Computed values

[PBEsol] Mo₆NaSe₈ (R3̄), pressurized to 2 GPa: atomic volume = 20 Å3/atom; vs measured: Mo6NaSe8 (R-3) at ambient pressure: volume 20.66 Å³/atom (300 K, diffraction)
[PET-OMat-S (machine-learned potential)] H₆LaO₆Y (P6̄), -1.2% (0001) biaxial strain: atomic volume = 10 Å3/atom
[PET-OMAD-S+D3(BJ) (machine-learned potential)] 6H-CdI2 (P-3m1), -1.5% biaxial strain in the (0001) plane: atomic volume = 32 Å3/atom; vs measured: unstrained CdI2 (P3m1): volume 35.47 Å³/atom (diffraction)
[SevenNet-0 (machine-learned potential)] SrPbGe2O6 (P4/mmm), +2.25% uniaxial strain along [001]: atomic volume = 12 Å3/atom
[MACE-MPA-0 (machine-learned potential)] ScInO3 (Cm): atomic volume = 13 Å3/atom
[revTPSS] W (Im-3m): atomic volume = 16 Å3/atom; vs measured: volume 15.85 Å³/atom (298 K, diffraction)
[MACE-MPA-0 (machine-learned potential)] IrPdSi₄Ti₂ (Pm), -1.5% (001) biaxial strain: atomic volume = 14 Å3/atom
[PBEsol] AsIn₂P (P4̄m2): atomic volume = 27 Å3/atom
[r²SCAN] S₂Sn₃Te (P3̄m1): atomic volume = 27 Å3/atom
[PBE] TaW₂ (I4/mmm): atomic volume = 17 Å3/atom
[r²SCAN] AlGaN₅Sc₃ (I4mm): atomic volume = 11 Å3/atom
[LDA] Fe3CoB2 (Fmm2), -0.8% biaxial strain in the (010) plane: atomic volume = 8 Å3/atom
[MACE-MPA-0+D3(BJ) (machine-learned potential)] Al₅InSb₆ (P31m), +2.4% (101̄0) biaxial strain: atomic volume = 31 Å3/atom
[PBE] gallium arsenide, -1.6% (001) biaxial strain: atomic volume = 23 Å3/atom; vs measured: unstrained GaAs (F-43m): volume 22.59 Å³/atom (diffraction)
[PBE] SrSnS3 (Amm2), at 1.5 GPa: atomic volume = 25 Å3/atom
[PET-OMAD-S (machine-learned potential)] MoZrS4 (Cmmm): atomic volume = 20 Å3/atom
[SevenNet-l3i5 (machine-learned potential)] MgO₃Zn₂ (I4̄m2), -1.2% (001) biaxial strain: atomic volume = 12 Å3/atom
[MACE-MPA-0 (machine-learned potential)] HfO₈Zr₃ (P4̄m2), +1.5% (001) biaxial strain: atomic volume = 12 Å3/atom
[MACE-MPA-0 (machine-learned potential)] HfO₇SiY₂ (Cm): atomic volume = 15 Å3/atom
[PET-OMat-S (machine-learned potential)] Ta3W2Ru5 (P2/m), at 4 GPa: atomic volume = 15 Å3/atom
[PBEsol] famatinite Cu3SbS4 (I-42m), +1.5% biaxial strain in the (100) plane: atomic volume = 19 Å3/atom; vs measured: unstrained Cu3SbS4 (I-42m): volume 19.49 Å³/atom (diffraction)
[LAK] cubic zinc sulfide: atomic volume = 20 Å3/atom; vs measured: volume 20.51 Å³/atom (diffraction)
[PBE+U] Li₄MnNi₃O₈ (R3̄m): atomic volume = 9 Å3/atom
[r²SCAN] V2O5 (I4/mmm), at 10 GPa: atomic volume = 14 Å3/atom; vs measured: V2O5 (Pmmn) at ambient pressure: volume 12.65 Å³/atom (diffraction)